Computed values

Calculations on Zn substituting for Ti in TiS3 (space group P21/m) (1 in 8) with HSE06+D3(BJ) yield a calculated largest energy gap near the Fermi level of 0.625 eV and a calculated electronic gap between occupied and empty levels of 0.262 eV. Experiment gives undoped TiS3 (P21/m) a band gap of 1.3 eV.

With HSE06, we obtain for PdRb2I2Br4 (space group I4/mmm, no. 139) a calculated largest energy gap near the Fermi level of 1.341 eV and a calculated electronic gap between occupied and empty levels of 1.341 eV.

With DD-r2SCANH, we obtain for Rb substituting for K in K2Ag2GeSe4 (space group Fddd) (1 in 8) a calculated largest energy gap near the Fermi level of 2.412 eV and a calculated electronic gap between occupied and empty levels of 2.412 eV. Measurements on undoped K2Ag2GeSe4 (orthorhombic) find a band gap of 2.0 eV.

With HISS, we obtain for the Pt_Hg defect in HgTe (mercury telluride) (space group P3221, no. 154) (1 of 12 replaced) a calculated largest energy gap near the Fermi level of 0.954 eV and a calculated electronic gap between occupied and empty levels of 0.954 eV. Experiment gives undoped HgTe (F-43m) a band gap of 0.0 eV (300 K).

With HSE06, we obtain for the neutral F_i defect in cesium iridium fluoride (Cs3IrF6) (space group C2/m, no. 12) (30 atoms/cell) a calculated largest energy gap near the Fermi level of 2.490 eV, a calculated electronic gap between occupied and empty levels of 0.642 eV and a net spin magnetization integrated over the cell of 1 Bohr magnetons.

With HISS+SOC, we obtain for AlIn5P5As (space group Cm, no. 8) a calculated largest energy gap near the Fermi level of 1.845 eV and a calculated electronic gap between occupied and empty levels of 1.845 eV.

Calculations on the neutral Li_i defect in ordered Sc0.125In0.875N (space group C2/m, no. 12) (32 atoms/cell) with r2SCAN+D3(BJ)-ATM yield a calculated largest energy gap near the Fermi level of 0.823 eV and a calculated electronic gap between occupied and empty levels of 0.000 eV.

Calculations on rubidium zinc hydride (Rb3ZnH5) (space group I4/mcm, no. 140) with SOGGA yield a calculated largest energy gap near the Fermi level of 3.051 eV and a calculated electronic gap between occupied and empty levels of 3.051 eV.

With HSE06, we obtain for the Na_Li defect in Cu2Li2TeO6 (space group C2/m, no. 12) (1 of 8 replaced) a calculated largest energy gap near the Fermi level of 3.858 eV, a calculated electronic gap between occupied and empty levels of 3.858 eV, a net spin magnetization integrated over the cell of 0.000 Bohr magnetons and a maximum local spin moment of 0.744 Bohr magnetons.

With HSE06, we obtain for a neutral Se vacancy (site 2 of 2) in Cd2SSe (space group Pmm2) (24-atom cell) a calculated largest energy gap near the Fermi level of 1.525 eV and a calculated electronic gap between occupied and empty levels of 1.525 eV.

With HSE06, we obtain for Pd substituting for Zn in Cu2ZnSiS4 (space group Pmn21) (1 in 4) a calculated largest energy gap near the Fermi level of 1.790 eV and a calculated electronic gap between occupied and empty levels of 0.568 eV. Experiment gives undoped Cu2ZnSiS4 (orthorhombic, wurtzite-derived, Pmn21) a band gap of 3.04 eV.

With r2SCAN50, we obtain for indium tin vanadium bromide (InSnVBr6) (space group P312, no. 149) a calculated largest energy gap near the Fermi level of 2.600 eV and a maximum local spin moment of 2.652 Bohr magnetons.

With HSE06, we obtain for the Se_N defect (site 3 of 3) in magnesium lanthanum niobium nitride (Mg2LaNbN4) (space group Pmn21, no. 31) (1 of 16 replaced) a calculated largest energy gap near the Fermi level of 1.719 eV, a calculated electronic gap between occupied and empty levels of 0.928 eV, a net spin magnetization integrated over the cell of 1 Bohr magnetons and a maximum local spin moment of 0.256 Bohr magnetons.

With r2SCAN, we obtain for B substituting for Ge in rutile GeO2 (space group P42/mnm) (12.5% B) a calculated largest energy gap near the Fermi level of 2.527 eV and a calculated electronic gap between occupied and empty levels of 0.000 eV. In experiments on undoped GeO2 (rutile, P42/mnm), the band gap is 4.68 eV.

With HSE06, we obtain for the neutral v_O defect in GaPOS3 (space group P1, no. 1) (36 atoms/cell) a calculated largest energy gap near the Fermi level of 3.346 eV and a calculated electronic gap between occupied and empty levels of 3.346 eV.

Calculations on the La_Np defect in NpO2 (neptunium dioxide) (space group Fm-3m, no. 225) (1 of 8 replaced) with HSE06 yield a calculated largest energy gap near the Fermi level of 2.196 eV, a calculated electronic gap between occupied and empty levels of 0.000 eV, a net spin magnetization integrated over the cell of 20 Bohr magnetons and a maximum local spin moment of 2.916 Bohr magnetons. When NpO2 (Fm-3m) is measured, the band gap is 2.85 eV (film, 295 K, optical absorption).

Calculations on the neutral As_i defect in ordered Ga0.75Al0.25P0.5As0.5 (space group Amm2, no. 38) (32 atoms/cell) with RS-DDH yield a calculated largest energy gap near the Fermi level of 0.738 eV, a calculated electronic gap between occupied and empty levels of 0.409 eV, a net spin magnetization integrated over the cell of 1 Bohr magnetons and a maximum local spin moment of 0.175 Bohr magnetons.

With DD-RSH-CAM, we obtain for Mg3V2O8 (magnesium orthovanadate) (space group Cmce, no. 64) a calculated largest energy gap near the Fermi level of 6.970 eV and a calculated electronic gap between occupied and empty levels of 6.970 eV. Experiment gives it an optical gap of 3.85 eV (fundamental absorption boundary, optical absorption).

With DD-RSH-CAM, we obtain for the Sb_Zn defect (next to 4 Te) in ordered ZnS0.2Te0.8 (space group Cm, no. 8) (1 of 25 replaced) a calculated largest energy gap near the Fermi level of 1.314 eV, a calculated electronic gap between occupied and empty levels of 1.314 eV, a net spin magnetization integrated over the cell of 1 Bohr magnetons and a maximum local spin moment of 0.460 Bohr magnetons.

With DD-r2SCANH, we obtain for ordered In0.2Al0.8N (space group Imm2, no. 44) a calculated largest energy gap near the Fermi level of 4.205 eV and a calculated electronic gap between occupied and empty levels of 4.205 eV. Measurements on In0.2Al0.8N (alloy, P63mc) find a band gap of 4.44 eV (film, in the basal plane, 300 K, spectroscopic ellipsometry).

Calculations on Sr substituting for Rb (site 2 of 2) in Rb2ThSnS4 (space group P2/m) (1 in 8) with HSE06 (remark: doubtful: the run may have ended in a false, metastable or unconverged electronic or spin state) yield a calculated largest energy gap near the Fermi level of 1.489 eV, a net spin magnetization integrated over the cell of 0.000 Bohr magnetons and a maximum local spin moment of 0.000 Bohr magnetons.

With r2SCAN+D3(BJ), we obtain for the neutral v_Cl defect in PdRb2Br4Cl2 (space group I4/mmm, no. 139) (36 atoms/cell) a calculated largest energy gap near the Fermi level of 0.449 eV and a calculated electronic gap between occupied and empty levels of 0.449 eV.

Calculations on the Y_Ba defect (10-fold site) in Ba3SiO5 (tribarium silicate) (space group I4/mcm, no. 140) (1 of 12 replaced) with HSE06 yield a calculated largest energy gap near the Fermi level of 4.891 eV and a calculated electronic gap between occupied and empty levels of 0.000 eV.

Calculations on MgSrC2O6 (space group R-3, no. 148) with r2SCAN+rVV10 yield a calculated largest energy gap near the Fermi level of 5.711 eV and a calculated electronic gap between occupied and empty levels of 5.711 eV.